Simulation summary

PBE+D3 gives AuAgBrI (P3m1) a formation energy of -0.26 eV per atom. r²SCAN predicts that Zn$_2$La (#191) has a lowest optical phonon at the zone centre (negative if imaginary) of 116.5 cm⁻¹. r²SCAN gives InGaPSb (Pmm2) (+1.2% biaxial strain in the (100) plane) a volume of 27.6 Å³ per atom. PBEsol predicts that Mg$_3$CdS$_3$Se (#156) has a lowest optical phonon at the zone centre (negative if imaginary) of 38.45 cm⁻¹, a mean electronic relative permittivity of 4.746, a long-wavelength refractive index (mean over directions) of 2.179 and a birefringence (extraordinary less ordinary index) of 0.000. PBE predicts that AlGaInN$_3$ (#156) (+2.25% biaxial strain parallel to (0001)) has a mean electron effective mass of 0.14 electron masses. r²SCAN predicts that Cd$_3$Mg$_2$Te$_5$ (#160) (-1% [0001] uniaxial strain) has a lattice constant a of 4.627 Å, a lattice constant c of 55.78 Å, a density of 4.931 g/cm³, a mean distance to the nearest neighbour of 2.807 Å, a shortest distance from Cd to its first shell of neighbours of 2.828 Å and a longest distance from Cd to its first shell of neighbours of 2.837 Å. PW91 predicts that ScAg2 (I4/mmm) has a lowest optical phonon at the zone centre (negative if imaginary) of 126.8 cm⁻¹. PBEsol gives GaIn$_3$Se$_4$ (#156) (-3% biaxial strain parallel to (0001)) a calculated band gap of 0.80 eV. MACE-MPA-0 (machine-learned potential) gives cubic perovskite LAO a bulk modulus of 200 GPa. In experiments on LaAlO3 (rhombohedral perovskite, R-3c), the bulk modulus is 177 GPa (XRD). PBEsol predicts that an isolated sheet of SnGeSe$_4$ (biaxially strained in plane by +1.2%) (remark: doubtful: the gap is so narrow that the bands may be inverted) has a mean electron effective mass of 0.36 electron masses. PBE predicts that Au$_3$CsSe$_2$ (#164) has a density of 7.048 g/cm³, a mean distance to the nearest neighbour of 2.711 Å, a lattice constant a of 6.483 Å, a lattice constant c of 5.708 Å and a mean distance from the Cs site to its 18 nearest neighbours of 4.195 Å. Measurements on it find a = 6.281 Å (single crystal, single-crystal diffraction). MS2 predicts that AuPt (#187) (-0.5% [0001] uniaxial strain) has a calculated band gap of 0.00 eV. As measured, unstrained Au0.5Pt0.5 (alloy) has a band gap of 0 eV (metallic, no gap). LDA predicts that Cr$_2$LaKO$_6$ (#123) has a net magnetic moment of 0.40 μB per atom. PBEsol gives W3MoGeSi7 (Pmm2) a volume of 13.5 Å³ per atom. PBE+D3(BJ) gives γ-cuprous bromide (#216) (relaxed from I$\bar{4}$m2) a calculated smallest direct gap of 0.493 eV. Measurements on CuBr (F-43m) find a band gap of 2.94 eV (298 K). MACE-MPA-0 (machine-learned potential) gives an isolated sheet of BiInPBr (biaxially strained in plane by +1%) (remark: without LO-TO splitting) a highest zone-center phonon frequency of 212 cm⁻¹.